Within PBEsol, PbZnSe2 in P3m1 (remark: without LO-TO splitting) is found to have an ω_max(Γ) of 209 cm⁻¹.

Within GFN1-xTB (tight binding), ordered Sn0.25Si0.75 in R3m is found to have a mean atomic volume of 24.1 Å^3/atom.

Within r2SCAN, YZnFeO4 in R3m is found to have a DOS within ~0.2 eV of EF of 0.188 states/eV per atom, a spin polarization near the Fermi level of 29.82 % and a maximum spin magnetic moment on a single atom of 4.063 Bohr magnetons.

ordered Hf0.25Ti0.75O2 in P2/m was studied in SevenNet-l3i5 (machine-learned potential), where its ΔEf equals -3.12 eV atom⁻¹.

scandium zinc aluminum oxide (ScZnAlO4) in R3m was studied in LDA, where its hole effective mass (harmonic mean over directions) equals 1.001 m0.

Within MACE-MPA-0 (machine-learned potential), PtCoAl4 intermetallic in P4/mmm (remark: without LO-TO splitting) is found to have an ω_max(Γ) of 374 cm⁻¹.

hexagonal close-packed titanium (+1.5% uniaxial strain along [1-100], other dimensions held) was studied in r2SCAN, where its DOS within ~0.2 eV of EF equals 0.925 states/eV per atom, its strain energy equals 2.265 meV/atom and its uniaxial stress (tension positive) equals 2.791 GPa.

WC-type niobium mononitride was studied in SevenNet-0 (machine-learned potential), where its c44 equals 144.2 GPa, its Poisson's ratio from the Hill-averaged bulk and shear moduli equals 0.292, its polycrystalline longitudinal sound velocity equals 8.057 km s⁻¹, its transverse elastic wave velocity in the polycrystal equals 4.364 km s⁻¹ and its Debye temperature from elastic wave velocities equals 650.2 K. Experiment gives NbN (hexagonal epsilon-NbN, P63/mmc) a Poisson's ratio of 0.272 (ceramic, 300 K, ultrasonic interferometry), a longitudinal speed of sound of 8.77 km/s (ceramic, 300 K, ultrasonic interferometry), a transverse speed of sound of 4.91 km/s (ceramic, 300 K, ultrasonic interferometry) and a Debye temperature of 738 K (ceramic, 300 K, from elastic constants, ultrasonic interferometry).

indium(III) nitride (+3% biaxial strain in the (0001) plane, other dimensions held) was studied in PBEsol, where its strain energy equals 24.98 meV/atom and its average in-plane stress (tensile positive) equals 8.532 GPa.

ordered Sn0.75Si0.25C in P-43m was studied in LDA, where its me* equals 0.47 m0.

Within rev-vdW-DF2, ordered CdS0.5Se0.5 in P4/nmm is found to have a mean atomic volume of 21.8 Å^3/atom.

KLaMnO4 in P4/nmm was studied in PBE+U, where its maximum spin magnetic moment on a single atom equals 3.060 Bohr magnetons.